formula	symmetry	experiment	method	average volume per atom [A^3/atom]
Ru₂Ta₃O₁₀	#14	-	r2SCAN	11.4
Mg₉PtAu₆	#221	-	r2SCAN	17.6
Li₃LuCl₆	#5	-	r2SCAN	21.7
LiAgScInO4	P21/m	-	r2SCAN	12.4
SrSi₆N₈	#31	SrSi6N8 (Imm2): volume = 11.64 Å³/atom (diffraction)	r2SCAN	11.9
Mn₂AuInTe₂O₁₂	#2	-	r2SCAN+U	12.6
Li4Ga2RhTi4IrO16	P21	-	r2SCAN	10.2
SrTh(BO₃)₂	#31	-	HSE06	12.3
CuNiVO₄	#2	-	r2SCAN+U	14.1
MgBe₂Te₃	#9	-	r2SCAN+rVV10	25.7
RbNaGe₂O₅	#14	-	HSE06	16.7
HgIn₄Ge₄Si₅As₆	#9	-	r2SCAN	24.5
TlCu6Pd25S14	Cm	-	r2SCAN	15.6
Ba₂InZrO₅F	#99	-	HSE06	15.1
beta-YF3-type lutetium fluoride	-	-	r2SCAN	11.6
Ba8MnFe3S16	Pm	-	r2SCAN+rVV10	25.6
KVN2	I-42d	-	r2SCAN+rVV10	15.7
Pr₄Cu₂Te₃	#12	-	r2SCAN	28.8
Zn₃TeS₂	#9	-	HSE06	22.7
TaMnGa₄Al₂	#115	-	r2SCAN	15.2
KTlZn2(BO3)2	P-1	-	r2SCAN	15.1
Na₂ZnTiSe₄	#121	-	r2SCAN+rVV10	22.7
KPa2ScP4	R-3m	-	r2SCAN	24.8
Mg₁₁Be₁₂Al₃Si₂₃P₄₇	#1	-	LAK	19.0